DFT results

Compound	Symmetry	System	Method	Remark	Result	measured
AuCu3-type YIn3	Pm-3m	-	PW91	-	atomic volume 25.2 A^3/atom	volume = 24.33 Å³/atom (diffraction)
intermetallic Pd4Ni3Ga7	R3, no. 146	-	DFT (PBE)	-	largest local magnetic moment (spin contribution) 0.000 Bohr magnetons	-
In2Ti4CO	P-3m1, no. 164	-0.5% biaxial strain parallel to (0001)	DFT-LDA	-	DOS within ~0.2 eV of EF 0.532 states/eV per atom	-
PTeAsSe2	-	sheet, +3% uniaxial strain in its plane, at right angles to a shortest lattice vector	PW91	doubtful: the gap is so narrow that the bands may be crossed or inverted	calculated direct gap Eg,dir 0.246 eV	-
ordered Ba0.5Sr0.5TiO3	Amm2, no. 38	-0.5% biaxial strain parallel to (010)	DFT (PBEsol)	-	longest Ti–X distance (X = first-shell neighbor) 2.069 Å; strain perpendicular to the (010) plane 0.256 %	-
Ge3C	Pmn21, no. 31	-	DFT (PBEsol)	-	atomic volume 16.9 A^3/atom	-
ordered Ge0.5Sn0.5Cl2	C2/m, no. 12	-	DFT-LDA	doubtful	hole effective mass (harmonic mean over directions) 1.483 m₀	-
ordered Mg0.5Cd0.5S	R-3m, no. 166	-0.75% biaxial strain parallel to (0001)	PET-OMat-S (machine-learned potential)	-	energy relative to the unstrained structure 0.929 meV/atom; ⟨σ∥⟩ (tension positive) -1.028 GPa	-
tin cadmium oxide (SnCdO2)	P4mm, no. 99	fixed SnZnO2 cell	HSE06@PBE	-	calculated direct gap Eg,dir 1.520 eV	-
NbMoSe4	P-6m2	-	rev-vdW-DF2	-	DOS within ~0.2 eV of EF 0.472 states/eV per atom	-
GeSb2Te4	-	two-dimensional crystal	HSE06@PBE	doubtful	electron affinity (EA) 3.87 eV	-
EuVS4	I41/amd	-	DFT (PBEsol)	-	density 3.763 g/cm3; nearest-neighbor distance averaged over all atoms 2.242 Å; a-axis length 8.990 Å; c-axis length 7.231 Å; d_avg (S site to first-shell neighbours) 2.121 Å	-
Cd4ZnTe5	Cm	-1.5% biaxial strain in the (001) plane, other dimensions held	DFT (PBEsol)	-	electron effective mass 0.07 m₀	-
lead tin titanium oxide (Pb2SnTiO6)	Pmm2, no. 25	[100]–[001] shear strain: +2.25%	DFT (PBEsol)	doubtful	hole effective mass (harmonic mean over directions) 0.579 m₀	-
copper chromium oxide (CuCrO2)	C2/m, no. 12	-	PBEsol+U	-	largest local magnetic moment (spin contribution) 2.761 Bohr magnetons	CuCrO2 (R-3m): ordered moment = 2.8 μB (for Cr, give or take 0.2, the largest moment of an elliptical helix, at 5 K, by neutron diffraction, on a single crystal)
NbZr5C3N3	P3m1, no. 156	-	MACE-MPA-0 (machine-learned potential)	-	polycrystalline shear modulus in the Voigt-Reuss-Hill approximation 161.9 GPa; Hill-averaged Young's modulus 402.0 GPa; elastic stiffness constant C11 473.3 GPa; elastic stiffness constant C12 153.4 GPa; elastic stiffness constant C13 156.2 GPa; elastic stiffness constant C33 455.7 GPa	-
ordered Ge0.75Si0.25O2	R-3, no. 148	-1.2% biaxial strain parallel to (0001)	MACE-MPA-0 (machine-learned potential)	-	atomic volume 8.5 A^3/atom	-
ordered Sr3Sn0.5Ge0.5O	Pmma, no. 51	Pmma site ordering, fraction of unlike pairs = 67%	optB88-vdW	doubtful: it includes the strain energy of another functional's geometry	E_f -1.80 eV per atom	-
Hf5GaSn3	P63/mcm	-	SCAN	doubtful: it includes the strain energy of another functional's geometry	E_f -0.57 eV per atom	-
tetragonal ZrO2	-	under biaxial strain of +2.4% in the (001) plane, other dimensions fixed	HSE06@PBE	-	calculated electronic band gap 5.66 eV	unstrained ZrO2 (tetragonal, P42/nmc): band gap = 5.8 eV
nickel oxide (NiO)	Fm-3m, no. 225	-	DFT-LDA	not the ground state	net magnetization 0.00 μB/atom	-
ordered Zr0.5Ti0.5Ge	Pmmn, no. 59	at 9 GPa	PET-OMat-S (machine-learned potential)	-	atomic volume 16.7 A^3/atom	-
MnN	P63mc	-	DFT (PBEsol)	-	net magnetization 0.62 μB/atom	-
CdZn3S3Te	P3m1	-	Stillinger-Weber (force field)	without LO-TO splitting	highest-frequency Γ mode without LO–TO splitting 444 cm^-1	-